1T-titanium diselenide (No. 164) | LAK | unit-cell edge length a 3.618 angstrom | length of lattice vector c 6.377 angstrom [expt.: a = 3.534 Å]
rutile nickel fluoride (No. 136) | r2SCAN+D3 (remark: in its own antiferromagnetic order) | net magnetic moment μ 0.00 μB/atom
monazite cerium phosphate | DFT (LDA) | m_spin(Ce) 0.92 μ_B
HoIr (No. 221) | SCAN (remark: 4f moments left out) | m_spin(Ir) 0.11 μ_B
potassium iodide (No. 225) | HSE06+D3 (remark: of the electrons alone, at long wavelengths) | index of refraction 1.68 | Δn 0.000 [expt.: refractive index 1.6666 (B1, at 589 nm)]
rock-salt rubidium chloride (No. 225) | DFT-HSE06 | computed minimum vertical gap between the valence and conduction bands 6.17 eV [expt.: band gap 8.2 eV (rocksalt, 80 K, direct, Γ15(3/2)-Γ1 interband threshold, optical absorption)]
orthorhombic lithium thiogallate, on the r2SCAN structure | QSGW | computed bandgap 5.51 eV [expt.: band gap 4.15 eV]
scandium chloride (No. 148) | BEEF-vdW, with its ensemble's spread | formation enthalpy -2.29 eV per atom [expt.: formation enthalpy -925.1 kJ/mol (298 K)]
akermanite dicalcium magnesium disilicate | MS2 | V/N 12.7 Å3/atom [expt.: volume 12.93 Å³/atom (diffraction)]
rhodochrosite (manganese carbonate) (No. 167) | r2SCAN+rVV10 | unit-cell edge length a 4.762 angstrom | length of lattice vector c 15.438 angstrom [expt.: a = 4.777, c = 15.664 Å (calcite type (rhodochrosite), 299 K, X-ray diffraction)]
cubic cobalt(II,III) oxide | r2SCAN+rVV10 | formation enthalpy -1.41 eV per atom [expt.: formation enthalpy -210 kcal/mol (spinel, 298 K)]
uranium monoxide (No. 225) | DFT-PBE | net magnetic moment μ 0.98 μB/atom
double perovskite strontium aluminum niobate | revPBE | formation enthalpy -2.81 eV per atom
Rh2VSn (No. 139) | rVV10 | formation enthalpy -0.35 eV per atom
B20 RuGe (No. 198) | DFT-HSE06 | unit-cell edge length a 4.823 angstrom [expt.: a = 4.846 Å (FeSi type, x-ray diffraction)]
InCl3 (C2/m) | DFT-r2SCAN | V/N 28.1 Å3/atom
Cs2SnP2Se6 (P21/c) | revPBE+D3 | formation enthalpy -0.57 eV per atom
CoTa2O6 (P42/mnm) | HSEsol | computed minimum vertical gap between the valence and conduction bands 3.81 eV [expt.: optical gap 3.22 eV (taking the gap as direct, at an unstated temperature, by diffuse reflectance, on a powder)]
Al2SiO4(OH)2 (Pnma) | DFT-PBE | V/N 8.4 Å3/atom
alpha-nickel(II) sulfide | BLYP | unit-cell edge length a 3.540 angstrom | length of lattice vector c 5.397 angstrom [expt.: a = 9.616 Å (hexagonal)]
Na2Ti2Sb2O (No. 139) | DFT-r2SCAN | unit-cell edge length a 4.168 angstrom | length of lattice vector c 16.510 angstrom [expt.: a = 4.16, c = 16.558 Å (anti-K2NiF4 type, 150 K, powder neutron diffraction)]
cubic Laves phase GdFe2 | rVV10 | V/N 16.2 Å3/atom
NaCl-type lithium hydride | BLYP | stiffness matrix element C33 70.5 GPa | stiffness matrix element C44 50.7 GPa | stiffness matrix element C66 50.7 GPa [expt.: C44 46.04 GPa (single crystal, 298 K, natural Li isotopes, adiabatic)]
L12 Mn3Ir (Pm-3m) | HSE06+D3 | unit-cell edge length a 3.860 angstrom [expt.: a = 3.794 Å (γ', ordered Cu3Au type)]
B2 PdAl (Pm-3m) | B3LYP | unit-cell edge length a 3.089 angstrom [expt.: a = 3.053 Å (B2, high-temperature phase, 560-700 C)]
lead germanate (No. 143) | vdW-DF-cx | isotropic modulus of rigidity 22.4 GPa | Young's modulus of a randomly oriented polycrystal 56.3 GPa | polycrystalline Poisson's ratio ν 0.256 | stiffness matrix element C11 65.6 GPa | stiffness matrix element C12 24.3 GPa | stiffness matrix element C13 18.9 GPa [expt.: shear modulus 23.91 GPa (trigonal, single crystal, 298 K, Hill average of single-crystal constants, adiabatic, resonance), Poisson's ratio 0.249 (trigonal, single crystal, 298 K, Hill average of single-crystal constants, adiabatic, ultrasonic pulse), C11 67.8 GPa (298 K, ultrasonic pulse superposition), C12 25.7 GPa (298 K, ultrasonic), C13 18.9 GPa (298 K, ultrasonic)]
cubic hafnium(IV) nitride (No. 220) | rVV10 | bulk modulus B 202 GPa [expt.: bulk modulus 227 GPa (powder, compression measurements)]
lanthanum vanadate (No. 14) | r2SCAN+D4 | unit-cell edge length a 6.710 angstrom | b 7.267 angstrom | length of lattice vector c 8.376 angstrom | β angle 125.80 deg [expt.: b = 7.276, c = 6.717 Å (monoclinic monazite, 300 K, P21/n setting, powder XRD, on the paper's own axes)]
L21 Ni2TaAl | BEEF-vdW | unit-cell edge length a 6.002 angstrom [expt.: a = 5.96 Å]
Cs2Hg3I8 (No. 8), on the r2SCAN+rVV10 structure | r2SCANh | computed minimum vertical gap between the valence and conduction bands 2.62 eV
olivine-type lithium magnesium phosphate | DFT-PBE | static dielectric constant 8.2 [expt.: static permittivity 6.4 (ceramic, sintered at 950 °C)]
Ni3Si (Pm-3m) | PBE+D3 | formation enthalpy -0.53 eV per atom [expt.: formation enthalpy -0.386 eV/atom (298 K)]